First-principles data

ordered Sn$_{0.125}$Ge$_{0.125}$Si$_{0.75}$ in Pm by HISS => calculated band gap 0.60 eV
cubic CdCl$_{3}$Cs by GW (G0W0@PBE) => calculated band gap 3.53 eV; vs experiment: CdCl3Cs (P63/mmc): optical gap = 4.75 eV (optical absorption)
AsNb in I4$_{1}$md, +2.4% (100) biaxial strain by HISS+SOC => calculated band gap 0.00 eV; vs experiment: unstrained AsNb (I41md): band gap = 0 eV (a metal, no gap)
InLaS$_{2}$ in R$\bar{3}$m by HSE => calculated band gap 0.62 eV
Co$_{2}$In$_{3}$Ti$_{3}$ in P$\bar{6}$2m, lattice parameters set to Zr$_{3}$Co$_{2}$In$_{3}$ values by HSE => calculated band gap 0.00 eV
Cu$_{2}$GeLaSn in I4mm by AM05 => calculated band gap 0.00 eV
AlMoZn$_{2}$ in P4/mmm by HSE => calculated band gap 0.00 eV
CrGeS$_{2}$ in R$\bar{3}$m, lattice parameters set to CrSnS$_{2}$ values by HSE => calculated band gap 0.00 eV
Zr4S5Se3 in Pm by OFR2 => calculated band gap 0.75 eV
F$_{6}$HgSr$_{2}$ in Immm by HSE => calculated band gap 5.04 eV
Ba2Lu2O5 in P4/mmm by PBEsol+D3(BJ) => calculated band gap 1.91 eV
AuCl in I4$_{1}$/amd, +3% (001) biaxial strain, out-of-plane dimension fixed by HSE06@PBE => calculated band gap 2.79 eV
MgTe$_{6}$Zn$_{5}$ in P3m1, +0.8% (10$\bar{1}$0) biaxial strain by HSE => calculated band gap 2.17 eV
Rh2PtCu3 in Pm by r2SCAN+SOC => calculated band gap 0.00 eV
O$_{2}$Si in P1 by HSE => calculated band gap 7.57 eV; vs experiment: O2Si (hexagonal, P3121): band gap = 8.9 eV (direct)
cinnabar CdTe in P3$_{1}$21, -1.2% (10$\bar{1}$0) biaxial strain by r²SCAN => calculated band gap 0.62 eV; vs experiment: unstrained CdTe (cubic, F-43m): band gap = 1.45 eV